DFT results

LaYRhCu (space group F-43m)
functional: hybrid DFT (HSE06)
calculated band gap: 0.00 eV

Pt₃TeS₂Se₃ (space group Cm), neutral missing S atom (site 2 of 2), 27-atom cell
functional: r2SCAN+D3(BJ)
average outward displacement of the defect's nearest neighbors: 0.002 Å
maximum host-atom displacement Δr_max: 0.107 Å

Ca₂TaPt₃Si₄ (space group P-4m2), neutral missing Ta atom, 40-atom cell
functional: HISS
near-Fermi-level density of states (DOS, window half-width ≈ 0.4 eV): 0.316 states/eV per atom

Mg₃Rh₂Zn₄ (space group C2/m)
functional: DFT (PBEsol)
incompressibility: 103 GPa

YRh₄Si₂ (space group P4₂/mnm), neutral missing Y atom, 28-atom cell, from the pure elements
functional: r2SCAN+SOC
remark: doubtful: it includes the strain energy of another functional's geometry
E_form: 4.84 eV

Sr₂Pt₂InSn₃ (space group Cm), (010) face, 11.1 Å film
functional: DFT (PBEsol)
electron work function: 3.80 eV

NiAs-type NbS (space group P63/mmc), (11-20) surface, 4.9 Å film
functional: hybrid DFT (HSE06)
remark: doubtful
near-Fermi-level density of states (DOS, window half-width ≈ 0.2 eV): 0.618 states/eV per atom

Y₂Sb (space group P4/nmm)
functional: DFT-LDA
remark: doubtful: it includes the strain energy of another functional's geometry
heat of formation: -0.91 eV/atom

ZrTiGeSi₃ (space group C222₁), neutral missing Si atom (10-fold site), 36-atom cell, from the pure elements
functional: DFT (r2SCAN)
E_form: 1.53 eV

Bi₂Si₃O₉ (space group P6₃/m), Ag atom occupying a Bi lattice site, 1 in 4
functional: DFT (PBEsol)
total spin magnetic moment of the cell: 2 μ_B
largest atomic spin magnetic moment: 0.644 μ_B

cubic CdS (space group F-43m), Ca atom occupying a Cd lattice site, 1 in 16
functional: hybrid DFT (HSE06)
calculated widest band gap in the vicinity of the Fermi level: 2.237 eV
calculated HOMO-LUMO energy gap ΔE_HL: 2.237 eV
experimental value: undoped CdS (sphalerite, F-43m): band gap 2.4 eV

In9GaSn2 (space group P4/mmm), neutral Ga interstitial, 24-atom cell
functional: DFT (r2SCAN)
remark: doubtful: a label or description may not fit the structure that was computed
near-Fermi-level density of states (DOS, window half-width ≈ 0.4 eV): 0.426 states/eV per atom

Sc₉ZrAl₂ (space group P4/mmm), Ga atom occupying an Al lattice site, 1 in 4
functional: DFT (r2SCAN)
substitution energy E_sub: -0.28 eV

Y₄Ni₂Si₃Ge (space group Cm)
functional: DFT (r2SCAN)
near-Fermi-level density of states (DOS, window half-width ≈ 0.4 eV): 0.499 states/eV per atom
spin polarization near the Fermi level: 21.60 %
largest atomic spin magnetic moment: 0.244 μ_B

Heusler MnCo₂Sn
functional: r2SCAN+rVV10
volume per atom: 13.1 A^3/atom
experimental value: volume 13.57 Å³/atom (diffraction)

MgSc₂Zr (space group P4/mmm), W atom occupying a Zr lattice site, 1 in 8
functional: PET-MAD-S 1.6 (machine-learned potential)
substitution energy E_sub: 0.98 eV